DFT results

caesium zirconium chloride (Cs2ZrCl6) (space group Fm-3m)
functional: PBE0
bandgap calculated with the PBE0 hybrid functional: 5.71 eV
measured: Cs2ZrCl6 (Fm-3m): optical gap = 4.77 eV (nanostructure, UV-visible absorption onset)

CoMn2F6 (space group P-31m)
functional: PBE0
bandgap calculated with the PBE0 hybrid functional: 5.16 eV

M'-YTaO4 (space group P2/c)
functional: PBE0
bandgap calculated with the PBE0 hybrid functional: 6.47 eV
measured: optical gap = 5.1 eV (at an unstated temperature, from absorption and luminescence, on a powder)

CaN4Si2Sr (space group P-1)
functional: PBE0
bandgap calculated with the PBE0 hybrid functional: 5.43 eV

CsCuF3 (space group Pbcn)
functional: PBE0
bandgap calculated with the PBE0 hybrid functional: 5.66 eV

Ba3SiO5 (space group I4/mcm)
functional: PBE0
bandgap calculated with the PBE0 hybrid functional: 5.75 eV

CdF5Fr2Rb (space group P4/mmm)
functional: PBE0
bandgap calculated with the PBE0 hybrid functional: 6.59 eV